DFT results

| Formula | Symmetry | Case | lab value | Theory | Remark | Result |
|---|---|---|---|---|---|---|
| MgZnO₂ | I-42d | +1.5% biaxial strain in the (001) plane, other dimensions held | Mg0.5Zn0.5O (alloy): band gap 4.5 eV (film, metastable solid solution) | DD-RSH-CAM | - | calculated energy gap 5.16 eV |
| VOI | P2/c | - | - | rVV10 | - | density 5.265 g cm⁻³; mean nearest-neighbour distance 2.226 Å; lattice constant a 3.575 Å; cell parameter along the b axis 8.751 Å; length of lattice vector c 5.257 Å; β (conventional cell) 132.0 ° |
| MoS2 | R-3m | - | - | GFN1-xTB (tight binding) | doubtful: it relaxed to a cell whose proportions differ from the given one's by over 8% | C13 19.10 GPa; C33 74.60 GPa; C44 2.65 GPa; Hill-averaged Poisson ratio 0.361 |
| In₄N₂AsSb | P-4m2 | - | - | HSE06 hybrid DFT | - | density of states within about 0.2 eV of the Fermi energy 0.165 states/eV per atom |
| MgHf4N5 | I4/m | -0.75% uniaxial strain along [001] | - | MACE-MPA-0 (machine-learned potential) | - | atomic volume 11.3 Å³/atom |
| ZrRh6Al | P4/mmm | -1% biaxial strain in the (001) plane | - | SevenNet-0 (machine-learned potential) | - | atomic volume 14.9 Å³/atom |
| TiPt₂S₆ | R-3 | at 6 GPa | - | GFN1-xTB (tight binding) | doubtful: it relaxed to a cell whose proportions differ from the given one's by over 8% | calculated energy gap 0.00 eV |
| Na₂MnTeO₆ | R3 | spins alternating (0001) planes | - | TM | - | maximum local spin moment 2.707 μ_B |
| OsN₃O₃Br | P6₃mc | - | - | rVV10 | - | atomic volume 18.8 Å³/atom |
| stannite Cu2ZnGeSe4 | I-42m | -1% biaxial strain in the (100) plane | unstrained Cu2ZnGeSe4 (I-4): band gap 1.38 eV (powder, diffuse reflectance) | CAM-B3LYP | - | calculated minimum direct band gap 3.395 eV; strain energy per atom 1.227 meV per atom; average in-plane stress (tensile positive) -0.884 GPa |
| CoRu | P-3m1 | on the lattice of CoFe | - | DFT (PBEsol) | doubtful | net magnetization 0.59 Bohr magnetons per atom |
| Ni5GeSi | P4/mmm | - | - | vdW-DF2 | - | density of states within about 0.2 eV of the Fermi energy 0.244 states/eV per atom |
| FePt₆Ag | P4/mmm | - | - | rSCAN | doubtful: it includes the strain energy of another functional's geometry | E_f -0.15 eV atom⁻¹ |
| Mn₆Fe₃Co₂Ni | Cm | Cm order with 33% unlike pairs | - | DFT (PBEsol) | - | calculated energy gap 0.00 eV |
| Rb₂InGaAs₂O | Cm | at 4 GPa | - | DFT (PBEsol) | - | orientationally averaged effective hole mass (harmonic average) 0.378 mₑ |
| NaLuRhSb | P-42m | - | - | DFT (PBEsol) | - | E_f -0.40 eV atom⁻¹ |